compound  space group  case  functional  remark  highest zone-center phonon [cm⁻¹]  observed
tetragonal Ag4Cu  #139  -  DFT-PBEsol  without LO-TO splitting  199  -
GaAl3As3Sb  P3m1  -  optB88-vdW  without LO-TO splitting  357  -
monoclinic NiCu2  #12  -  EAM (force field)  without LO-TO splitting  293  -
2H-WSe2  #194  sheared by +4.5% between the [11-20] and [0001] axes  DFT (LDA)  without LO-TO splitting  311  unstrained WSe2 (P63/mmc): highest zone-centre phonon 310 cm⁻¹ (resonant Raman scattering)
monoclinic ScO2  #12  uniaxial strain ε = +3% along [100]  PET-OMat-S+D3(BJ) (machine-learned potential)  without LO-TO splitting  905  -
cubic Tl3TaSe4  #217  -  DFT (r2SCAN)  without LO-TO splitting  273  -
tetragonal ZrAuSn2  #123  -  PET-MAD-S 1.6 (machine-learned potential)  without LO-TO splitting  206  -
tetragonal LaFeGa5  #123  at the lattice parameters of ScFeGa5  PET-OMat-S (machine-learned potential)  without LO-TO splitting  311  -
monoclinic BaSrBi2O2Se3  #8  -  DFT-PBEsol  without LO-TO splitting  524  -
tetragonal HfP2  #129  -  DFT (r2SCAN)  without LO-TO splitting  323  -
MgPd5As  P4/mmm  -  DFT (r2SCAN)  without LO-TO splitting  247  -
monoclinic MgZn3Hg2S5Se  #8  -  PET-MAD-S 1.6 (machine-learned potential)  without LO-TO splitting  348  -